r2SCAN+U run on Mn2CrSbO6 in R3 finished: computed minimum direct energy gap = 2.44 eV
r2SCAN+rVV10 run on RbMo2Br4Cl3 in P2/c finished: computed minimum direct energy gap = 2.08 eV
HSE06 run on cubic Rb₂CuInCl₆ (rubidium copper indium chloride) in Fm3̄m finished: computed minimum direct energy gap = 1.25 eV
HSE06 run on triclinic Li₂(IO₃)₂(O₂) in P1 finished: computed minimum direct energy gap = 3.93 eV
HSE06 run on tetragonal NaBiS₂ (sodium bismuth sulfide) in I4₁/amd finished: computed minimum direct energy gap = 1.30 eV; vs lab value: NaBiS2 (alloy, Fm-3m): band gap 1.4 eV (nanostructure, optical absorption)
HSE06 run on orthorhombic CaMgSi (calcium magnesium silicide) in Pnma finished: computed minimum direct energy gap = 0.33 eV; vs lab value: band gap 0.26 eV (photoemission)
HSE06 run on tetragonal BaZnAlF₇ (barium zinc aluminum fluoride) in I4mm finished: computed minimum direct energy gap = 6.35 eV
HSEsol run on rhombohedral KAu₂As (potassium gold arsenide) in R3̄m finished: computed minimum direct energy gap = 1.65 eV, mass per unit volume = 6.35 g cm⁻³, energy relative to competing phases = 53 meV/atom
PBE run on trigonal CsInSn₂S₆ (cesium indium tin sulfide) in P3̄1m finished: computed minimum direct energy gap = 1.79 eV
HSE06 run on tetragonal RbVN₂ (rubidium vanadium nitride) in I4̄2d finished: computed minimum direct energy gap = 1.47 eV
HSE06 run on trigonal RbTl₂Br₃ (rubidium thallium bromide) in P3̄m1 finished: computed minimum direct energy gap = 3.71 eV
HSE06 run on rhombohedral ThIBr in R3m finished: computed minimum direct energy gap = 1.38 eV